Calculated properties

r2SCAN+rVV10 run on SnNbF6 (C2/m) finished: net moment = 0.0 μB per atom
r²SCAN run on Ti₄YN₅ (P1) finished: energy of formation = -1.9 eV per atom
r2SCAN+rVV10 run on MnLuAsTe (P4/nmm) finished: volume = 26 Å³ per atom
r²SCAN run on InCr₂Nb₃ (Pmma) finished: largest atomic moment = 2.36 μB, magnetisation = 0.00 T, size of the spin polarisation at Fermi level = 0.00 %
r2SCAN+U run on BaNiTiO4 (I4/mmm) finished: volume = 12 Å³ per atom
r2SCAN+U run on W₂Ni₂SiO₁₀ (Cc) finished: energy of formation = -2.1 eV per atom
r²SCAN run on thulium(III) sulfide (P6₃/mcm) finished: volume = 28 Å³ per atom [measured: Tm2S3 (R-3c): volume 24.11 Å³/atom (diffraction)]
r2SCAN+U+rVV10 run on PtCu₄O₅ (Cccm) finished: net moment = 0.0 μB per atom
r²SCAN run on Rh₅Ge₃ (Pbam) finished: volume = 14 Å³ per atom
r2SCAN+U run on FeCaO₂ (P2₁/m) finished: bulk modulus = 128 GPa
r²SCAN run on HfMnN₂ (Pna2₁) finished: density = 7.90 g/cm³, energy above competing phases = 73 meV/atom, cohesive energy = 6.06 eV/atom
r2SCAN+rVV10 run on Zn₂IrSb (P6₃/mmc) finished: net moment = 0.0 μB per atom
r²SCAN run on Mg2CoRh5B2 (P4/mbm) finished: energy of formation = -0.5 eV per atom
r²SCAN run on Pt₄Ge (P4̄2₁c) finished: energy of formation = -0.2 eV per atom
r2SCAN+U run on Mn₅GeO₁₂ (Cmmm) finished: largest atomic moment = 2.54 μB, magnetisation = 0.00 T, lead of parallel spins over the best other order = -25.9 meV per magnetic atom
r²SCAN run on Ga₂InLaO₆ (P2₁2₁2₁) finished: energy of formation = -2.4 eV per atom